Calculated properties

With HISS, we obtain for α-titanium (P6₃/mmc, #194) ([0001] axis strained uniaxially by -1%) a density of electronic states g(E) within roughly 0.2 eV on either side of the Fermi level of 0.503 states/eV per atom and a Fermi-surface average of vF of 4.588 10⁵ m/s. With DFT-LDA, we obtain for tetragonal BaPdPbSi₂ (I4mm, #107) (lattice fixed to that of BaPdGeSi₂) a density of electronic states g(E) within roughly 0.2 eV on either side of the Fermi level of 0.324 states/eV per atom. Calculations on tetragonal Pd₅Au₂Cu (I4/mmm, #139) with BEEF-vdW (remark: doubtful) yield a density of electronic states g(E) within roughly 0.2 eV on either side of the Fermi level of 0.869 states/eV per atom. Calculations on PrMnSi (P4/nmm) (on the lattice of PrRhSi) with PBEsol+SOC yield a density of electronic states g(E) within roughly 0.2 eV on either side of the Fermi level of 2.718 states/eV per atom, a largest atomic spin magnetic moment of 1.876 μ_B and a magnitude of the largest atomic orbital magnetic moment of 1.299 μ_B. Measurements on unstrained PrMnSi (Pmmn) find an ordered moment of 2.86 μB (for Mn, 2 K, neutron powder diffraction). Calculations on cubic V₂MoCr (Fm3̄m, #225) (uniaxially strained by +1.5% along [110], zero transverse strain) with HSE06 hybrid DFT yield a density of electronic states g(E) within roughly 0.2 eV on either side of the Fermi level of 0.669 states/eV per atom and a Fermi-surface average of vF of 6.150 10⁵ m/s. Calculations on cubic Mn₂FeIn (F4̄3m, #216) (lattice fixed to that of Mn₂FeAl) with DFT-LDA yield a density of electronic states g(E) within roughly 0.2 eV on either side of the Fermi level of 1.676 states/eV per atom, a Fermi-surface average of vF of 1.145 10⁵ m/s, a spin polarization near the Fermi level of 3.05 % and a largest atomic spin magnetic moment of 2.443 μ_B. With r2SCAN+D3(BJ), we obtain for Pd3Au (I4/mmm) (-0.75% biaxial strain in the (100) plane) a density of electronic states g(E) within roughly 0.2 eV on either side of the Fermi level of 1.467 states/eV per atom, a Fermi-surface average of vF of 2.507 10⁵ m/s, an E_strain of 0.490 meV atom⁻¹ and a half-trace of the in-plane stress tensor (compression negative) of -0.692 GPa. With HSE06 hybrid DFT, we obtain for Mg2Cu3Si (R-3m) a density of electronic states g(E) within roughly 0.2 eV on either side of the Fermi level of 0.228 states/eV per atom. With r2SCAN+SOC, we obtain for orthorhombic NbTiFe (Imma, #74) (remark: doubtful) a density of electronic states g(E) within roughly 0.2 eV on either side of the Fermi level of 0.767 states/eV per atom, a largest atomic spin magnetic moment of 2.033 μ_B and a magnitude of the largest atomic orbital magnetic moment of 0.035 μ_B. Calculations on chi-WCo₃ (-3% (0001) biaxial strain, out-of-plane dimension fixed) with PBEsol+SOC yield a density of electronic states g(E) within roughly 0.2 eV on either side of the Fermi level of 0.858 states/eV per atom, a largest atomic spin magnetic moment of 0.240 μ_B and a magnitude of the largest atomic orbital magnetic moment of 0.008 μ_B. Calculations on HfTaNb2C4 (Cmmm) with GGA-PBEsol yield a density of electronic states g(E) within roughly 0.2 eV on either side of the Fermi level of 0.332 states/eV per atom, an arithmetic mean of the Voigt and Reuss shear moduli of 218.1 GPa, a Young's modulus (Voigt–Reuss–Hill average) of 529.5 GPa, a Poisson's ratio (Hill) of 0.214, an isotropic aggregate VP of 7.404 km/s and a shear sound speed (polycrystalline) of 4.465 km/s. With HSE06 hybrid DFT, we obtain for tetragonal BaZnSnSi₂ (I4̄m2, #119) (lattice fixed to that of BaZnAlSi₂) a density of electronic states g(E) within roughly 0.2 eV on either side of the Fermi level of 0.440 states/eV per atom. Calculations on tetragonal HfTiIn (P4/nmm, #129) (lattice fixed to that of HfZrIn) with GGA-PBEsol yield a density of electronic states g(E) within roughly 0.2 eV on either side of the Fermi level of 1.016 states/eV per atom. Calculations on tetragonal WAg₂Cu (P4/mmm, #123) with DFT-LDA (remark: doubtful) yield a density of electronic states g(E) within roughly 0.2 eV on either side of the Fermi level of 0.563 states/eV per atom and a Fermi-surface average of vF of 4.587 10⁵ m/s. With GGA-PBEsol, we obtain for TiAl3-type NbGa₃ ([001] axis strained uniaxially by +0.8%) a density of electronic states g(E) within roughly 0.2 eV on either side of the Fermi level of 0.163 states/eV per atom, a Fermi-surface average of vF of 3.501 10⁵ m/s, an ab-plane unscreened plasma frequency of 2.238 eV, a product of resistivity and electron mean free path, averaged over directions of 45.17 10⁻¹⁶ Ω m², a basal-plane resistivity scaling figure of merit (ρ0λ) of 51.91 10⁻¹⁶ Ω m² and a c-axis resistivity scaling figure of merit (ρ0λ) of 35.86 10⁻¹⁶ Ω m². Calculations on rhombohedral Ir₂NiAu₂ (R3̄m, #166) with HSE06 hybrid DFT yield a density of electronic states g(E) within roughly 0.2 eV on either side of the Fermi level of 0.481 states/eV per atom, a spin polarization near the Fermi level of -7.86 % and a largest atomic spin magnetic moment of 1.221 μ_B. With HSE06 hybrid DFT, we obtain for AuSn (P-6m2) (on the lattice of AuAl) a density of electronic states g(E) within roughly 0.2 eV on either side of the Fermi level of 0.362 states/eV per atom. With GGA-PBEsol, we obtain for Sr3ZnO (Pm-3m) a density of electronic states g(E) within roughly 0.2 eV on either side of the Fermi level of 0.963 states/eV per atom. Calculations on tetragonal Ti₃WPt₂ (P4/mmm, #123) with PBEsol+SOC yield a density of electronic states g(E) within roughly 0.2 eV on either side of the Fermi level of 0.926 states/eV per atom. Calculations on hexagonal Zr₃Pt₂PdZn₃ (P6̄2m, #189) with WC yield a density of electronic states g(E) within roughly 0.2 eV on either side of the Fermi level of 0.651 states/eV per atom. With MS1, we obtain for tetragonal FePtNi (I4mm, #107) (+1.6% equibiaxial strain in (110)) a density of electronic states g(E) within roughly 0.2 eV on either side of the Fermi level of 0.610 states/eV per atom, a Fermi-surface average of vF of 5.179 10⁵ m/s, a spin polarization near the Fermi level of -41.04 %, a largest atomic spin magnetic moment of 3.066 μ_B, an E_strain of 4.584 meV atom⁻¹ and a half-trace of the in-plane stress tensor (compression negative) of 3.523 GPa. Calculations on hexagonal HfTaNi₆ (P6̄m2, #187) with GGA-PBEsol yield a density of electronic states g(E) within roughly 0.2 eV on either side of the Fermi level of 0.466 states/eV per atom, an arithmetic mean of the Voigt and Reuss shear moduli of 94.53 GPa, a Young's modulus (Voigt–Reuss–Hill average) of 248.8 GPa, an elastic constant C11 of 378.2 GPa, an elastic constant C12 of 157.9 GPa and an elastic constant C13 of 139.3 GPa. With GGA-PBEsol, we obtain for Ba2CuO2F2 (I4/mmm) (+3.6% shear strain between [110] and [001]) a density of electronic states g(E) within roughly 0.2 eV on either side of the Fermi level of 0.105 states/eV per atom, an E_strain of 1.605 meV atom⁻¹ and a shearing stress (τ) of 0.922 GPa. Calculations on eta-AuSn₄ (Ccce, #68) with PBEsol+SOC yield a density of electronic states g(E) within roughly 0.2 eV on either side of the Fermi level of 0.452 states/eV per atom. With r2SCAN meta-GGA, we obtain for orthorhombic YGe₃ (Cmcm, #63) (+0.8% equibiaxial strain in (010)) a density of electronic states g(E) within roughly 0.2 eV on either side of the Fermi level of 0.302 states/eV per atom, an E_strain of 1.357 meV atom⁻¹ and a half-trace of the in-plane stress tensor (compression negative) of 1.317 GPa. Calculations on tetragonal Nb₂Pd (P4/nmm, #129) (pressurized to 2 GPa) with HSE06 hybrid DFT yield a density of electronic states g(E) within roughly 0.2 eV on either side of the Fermi level of 0.651 states/eV per atom. With rVV10, we obtain for Ga3AlBi3As (Pm) (on the lattice of Ga3AlSb3As) a density of electronic states g(E) within roughly 0.2 eV on either side of the Fermi level of 0.077 states/eV per atom. Calculations on tetragonal LaPdAgGa₂ (I4̄m2, #119) with GGA-PBEsol yield a density of electronic states g(E) within roughly 0.2 eV on either side of the Fermi level of 0.808 states/eV per atom, an arithmetic mean of the Voigt and Reuss shear moduli of 20.84 GPa, a Young's modulus (Voigt–Reuss–Hill average) of 58.31 GPa, an elastic constant C11 of 117.8 GPa, an elastic constant C12 of 76.17 GPa and an elastic constant C13 of 91.46 GPa. With revTPSS, we obtain for rhombohedral Hf₂Ti₃Ir (R3̄m, #166) a density of electronic states g(E) within roughly 0.2 eV on either side of the Fermi level of 1.280 states/eV per atom. With mBEEF, we obtain for tetragonal Sn₃Ge₂C (I4̄m2, #119) a density of electronic states g(E) within roughly 0.2 eV on either side of the Fermi level of 0.107 states/eV per atom. Calculations on MnCuGa (P63/mmc) with AM05 yield a density of electronic states g(E) within roughly 0.2 eV on either side of the Fermi level of 0.660 states/eV per atom, a spin polarization near the Fermi level of -39.51 % and a largest atomic spin magnetic moment of 3.102 μ_B. Calculations on YZr2Rh (P4mm) with HISS+SOC (remark: doubtful: it relaxed to a cell whose proportions differ from the given one's by over 8%) yield a density of electronic states g(E) within roughly 0.2 eV on either side of the Fermi level of 0.440 states/eV per atom and a Fermi-surface average of vF of 3.294 10⁵ m/s.